First-principles data

Formula, Symmetry, Case, observed, Method, Remark, Result
tetragonal CsKOsO4, #82, -, -, MACE-MPA-0 (machine-learned potential), -, bulk modulus 18 GPa
tetragonal SrZrSb, #139, +2.4% biaxial strain in the (001) plane, -, DFT (r2SCAN), -, volume 30.6 Å³ per atom
orthorhombic Ni3GeSe4, #25, -, -, DFT (r2SCAN), -, volume 19.8 Å³ per atom
triclinic MgCu2SiSSe3, #1, P1 order with 50% unlike pairs, -, SevenNet-l3i5 (machine-learned potential), -, volume 21.6 Å³ per atom
Mn2Se3, R-3, -, -, vdW-DF-C09, doubtful: it includes the strain energy of another functional's geometry, formation energy -0.37 eV per atom
trigonal MgCd5S5Se, #156, -, -, DFT (r2SCAN), -, hole mass (harmonic mean over directions) 0.462 m_e
NiAs-type MgS, P63/mmc, -, MgS (Fm-3m): formation enthalpy = -82.2 kcal/mol (marked doubtful in source), PET-OMAD-S (machine-learned potential), -, formation energy -1.47 eV per atom
tetragonal Pt4AgZn3, #139, -, -, rMS-RPBEl, -, density of states within about 0.2 eV of the Fermi level 0.270 states/eV per atom
tetragonal Pd2CuIn, #123, -, -, DFT (PBEsol), -, density of states within about 0.2 eV of the Fermi level 0.210 states/eV per atom; mean Fermi velocity 6.204 10⁵ m/s
tetragonal CoRuNi2Cu8, #139, -, -, optB88-vdW, -, magnetic moment 0.22 μB per atom
tetragonal PbS, #139, -, "PbS (Fm-3m): shear modulus = 27.9 GPa (isotropic average of measured elastic constants), Young's modulus = 70.2 GPa (300 K, from measured sound speeds, ultrasonic pulse-echo), Poisson's ratio = 0.28 (300 K, ultrasonic pulse-echo)", r2SCAN+rVV10, -, shear modulus (Hill average) 32.82 GPa; Young's modulus (Hill average) 83.36 GPa; Poisson's ratio (Hill average) 0.270
NbTa2SiC4, P3m1, -, -, PET-MAD-S 1.6 (machine-learned potential), -, bulk modulus 212 GPa